## titanium oxide (TiO₂) [Pnma]
HSE06 results
calculated band gap: 4.74 eV
expt.: TiO2 (anatase, I41/amd): band gap 3.2 eV

## CHf₃N₂(001) slab [Immm], 19.3 Å film
r2SCAN+SOC results
calculated band gap: 0.00 eV

## ClO₃Rb [R3m]
PBE+D3 results
remark: doubtful: it relaxed to a cell whose proportions differ from the given one's by over 8%
calculated band gap: 4.79 eV

## GeSSeSn [Pmc2₁], free-standing 2D crystal, 2 layers
HSE06@PBE results
calculated band gap: 1.34 eV

## wurtzite CdTe(10-10) slab, 4.0 Å film
MS2 results
calculated band gap: 1.94 eV
expt.: CdTe (P63mc): band gap 1.47 eV (film, UV-Vis absorption)

## vanadium oxide (VO₂), (100) slab, about 9 Å thick, with S for the outermost O
RPBE results
calculated band gap: 0.00 eV

## titanium molybdenum nitride (TiMoN) [I4₁md]
PBE results
calculated band gap: 0.00 eV

## AlNbO₈ScTa [Cm]
HSE06 results
calculated band gap: 4.92 eV

## Al₂Cu intermetallic [P-3m1]
r²SCAN results
calculated band gap: 0.00 eV
expt.: Al2Cu (Al2Cu type, I4/mcm): band gap 0 eV (a metal, no gap)

## cesium tin chloride (CsSn₂Cl₅) [I4/mcm]
HSE06 results
calculated band gap: 3.88 eV

## CuScW2O8 [C2/c]
PBEsol results
calculated band gap: 0.84 eV

## gallium aluminum oxide (GaAlO₃) [R-3]
r²SCAN results
calculated band gap: 4.98 eV
expt.: GaAlO3 (alloy, R-3c): band gap 6.45 eV (film, XPS energy-loss onset)

## lead tin telluride (PbSnTe₂) [P4/mmm], (110) face, 13.0 Å film
RPBE results
calculated band gap: 0.76 eV

## calcium magnesium rhodium oxide (CaMgRh₄O₈) [F-43m]
HSE06 results
calculated band gap: 3.08 eV

## indium gallium aluminum antimonide (InGaAlSb₃) [Imm2]
PBEsol results
calculated band gap: 0.18 eV

## Si2CGe [Cm]
LDA results
calculated band gap: 0.00 eV

## indium aluminum gallium oxide (InAl₂GaO₆) [R3]
RPBE+D3 results
calculated band gap: 3.08 eV

## SeSn₂Te [P2₁/m], free-standing 2D crystal, 1 layer
LDA results
calculated band gap: 0.94 eV

## thortveitite (O₇Sc₂Si₂)
GW (G0W0@PBEsol) results
calculated band gap: 7.32 eV

## β-Co(001) slab, 8.7 Å film
PBE results
calculated band gap: 0.00 eV
expt.: bulk Co (A1, Fm-3m): band gap 0 eV (metallic, no gap)

## CHf₂N(110) slab [P4/mmm], 4.5 Å film
PBEsol results
calculated band gap: 0.00 eV

## Pb₄SeTe₃, free-standing 2D crystal
PBE0@PBE results
calculated band gap: 1.98 eV

## Mo₂STe₃ [Cm], free-standing 2D crystal, 1 layer
HSE06@PBE results
calculated band gap: 1.57 eV

## Pb₃Sn intermetallic [C2/m]
PW91 results
calculated band gap: 0.00 eV

## silver selenide (Ag₂Se) [P2₁2₁2₁], (100) face, 9.0 Å film
HSE03 results
calculated band gap: 1.76 eV
expt.: bulk Ag2Se (P212121): band gap 0.08 eV (293 K)

## magnesium zinc oxide (Mg₃Zn₂O₅), (100) slab, about 13 Å thick ({211} on the underlying cubic axes), with Cd for the outermost Zn
r²SCAN results
calculated band gap: 0.00 eV

## CuAu-I-type AsGa₂Sb
HSE03 results
calculated band gap: 0.23 eV
expt.: GaAs0.5Sb0.5 (alloy, F-43m): band gap 0.81 eV

## wurtzite CdSe [P63mc]
PBE results
calculated band gap: 0.66 eV
expt.: band gap 1.73 eV (bulk)

## HfO₈Si₂Sn [Imm2]
PBE0@PBE results
calculated band gap: 5.51 eV

## GeN₄Si₂ [Imma]
HSE06@PBE results
calculated band gap: 3.16 eV

## Hf4Se3STe4, sheet
rSCAN results
remark: doubtful: the gap is so narrow that the bands may be crossed or inverted
calculated band gap: 0.13 eV

## Ca₂O₅STi₂ [Amm2]
PW91 results
calculated band gap: 1.86 eV